Calculated properties

At the MACE-MPA-0 (machine-learned potential) level, Ga2AlP3 in I-4m2 (biaxial ε∥ = +0.75%, (001) plane) (remark: without LO-TO splitting) shows a top zone-centre optical mode of 423 cm^-1.

At the optB88-vdW level, Pt2GeSi in Pmc21 (+1.5% biaxial strain in the (001) plane) shows a density of states N(E) averaged over approximately EF ± 0.2 eV of 0.265 states/eV per atom.

According to MACE-MPA-0 (machine-learned potential), La2ScGaO6 in Fm-3m has a longitudinal acoustic velocity (polycrystalline average) of 6.027 km s⁻¹, a transverse wave speed cT in a polycrystalline solid of 2.602 km s⁻¹ and a θD^el of 375.6 K.

At the PET-OMAD-S+D3(BJ) (machine-learned potential) level, In5P2As2Sb in Imm2 shows a cell volume per atom of 27.3 Å^3/atom.

At the SevenNet-l3i5 (machine-learned potential) level, Sr2ZrRuO6 in P4/mmm (-0.5% uniaxial strain parallel to [001]) shows a cell volume per atom of 13.6 Å^3/atom.

According to MACE-MPA-0 (machine-learned potential), Sr2CaTi3O9 in Cmmm (-2% uniaxial strain along [010]) has a strain energy of 4.057 meV per atom and a uniaxial stress (tension positive) of -5.383 GPa.

According to PBEsol, GdFe4Al8 in I4/mmm (biaxial ε∥ = -2.4%, (001) plane) has a cell parameter a of 8.430 Å, a c lattice constant of 5.016 Å, a crystallographic density Dx of 5.558 g/cm³, a mean NN distance of 2.526 Å, a smallest first-neighbour distance of aluminum of 2.464 Å and a distance from Al to its farthest first-shell neighbor of 3.155 Å. Experiment gives unstrained GdFe4Al8 (ThMn12 type, I4/mmm) a = 8.75, c = 5.01 Å (X-ray diffraction).

According to PBE, B2 TiRu in Pm-3m has a K0 of 215 GPa.

According to LDA, a nanosheet of Sc2SbAsSe3Te3 (remark: doubtful) has a valence band maximum below the vacuum level of 5.08 eV.

According to HSE06@PBE, Ba2PbWO6 in I4/m has a calculated direct band gap of 3.254 eV.

According to PET-OMAD-S (machine-learned potential), HgZnS2 in P2 (-2.4% uniaxial strain parallel to [001]) has a cell volume per atom of 19.6 Å^3/atom.

At the PET-OMat-S (machine-learned potential) level, YNi2Si2 in I4/mmm shows a cell volume per atom of 14.9 Å^3/atom. Experimentally, it has a volume of 14.97 Å³/atom (diffraction).